First-principles data

## Al1 Ga2 N3 in R3, No. 146
GGA-PBEsol results
computed electronic band gap: 2.57 eV
experimental value: Al1 Ga2 N3 (alloy, P63mc): band gap = 4.09 eV (film, photoluminescence peak)

## Al1 Ga1 O6 Y2 in R3, No. 146
BLYP results
remark: doubtful
direction-averaged hole mass m_h (harmonic mean): 1.868 m_0

## Hf1 N4 Ti2 V1 in P2/m, No. 10
PET-OMat-S (machine-learned potential) results
ΔH_f: -1.57 eV/atom

## 4H-SiC in P63mc, -2% uniaxial strain along [11-20]
GGA-PBEsol results
strain energy: 6.674 meV per atom
uniaxial stress (+ tensile, − compressive): -9.770 GPa

## alpha-PbF2
GGA-PBEsol results
lowest q = 0 optical phonon frequency ν_opt (minus sign if imaginary): 22.70 1/cm
mean electronic dielectric constant ε_∞: 3.703
long-wavelength index of refraction (isotropic average): 1.924
experimental value: refractive index = 1.847 (at 589 nm, cation coordination 9, mean if anisotropic); PbF2 (phase not stated): electronic permittivity = 3.08

## O7 Sc1 Si2 Y1 in C2, No. 5
GGA-PBE results
electron effective mass m*: 2.13 m_0

## Cl6 Cs2 Ga1 Li1 in Fm-3m, No. 225
LDA (VWN) results
remark: doubtful
direction-averaged hole mass m_h (harmonic mean): 1.299 m_0

## Ti4CrN5 in I4/m
GGA-PBEsol results
ΔH_f: -1.67 eV/atom